DFT results

AlIrRuTi (F4̄3m, No. 216) | r²SCAN+SOC | volume per atom: 14 Å3/atom
VCo2Ni3 (Cm) | PBEsol (remark: doubtful) | volume per atom: 11 Å3/atom
GeSbSe₃ (R3̄, No. 148) | HSE06+D3(BJ) | volume per atom: 25 Å3/atom
AlRh₃ (I4/mmm, No. 139) | r2SCAN | volume per atom: 14 Å3/atom
BaMgSi (Pnma, No. 62) | PBEsol | volume per atom: 27 Å3/atom; vs measured: BaMgSi (P4/nmm): volume 27.88 Å³/atom (diffraction)
ordered HgS₀.₅Se₀.₅ (I4̄2d, No. 122) | Stillinger-Weber (force field) | volume per atom: 27 Å3/atom
CrV₂W (Imm2, No. 44) | r2SCAN | volume per atom: 13 Å3/atom
Cd₄Mg₄S₄SeTe₃ (I4/mmm, No. 139) | PET-MAD-S 1.6 (machine-learned potential) | volume per atom: 23 Å3/atom
Ge3Si3C2 (Pm) | r2SCAN | volume per atom: 16 Å3/atom
S₃Se₃TiZr₂ (R3, No. 146) | PET-OMat-S+D3(BJ) (machine-learned potential) | volume per atom: 22 Å3/atom
HfSe₅TeTiZr (Cm, No. 8) | r²SCAN+D3(BJ) | volume per atom: 25 Å3/atom
Au₄Cu₅Zn (C2/m, No. 12) | PBEsol | volume per atom: 14 Å3/atom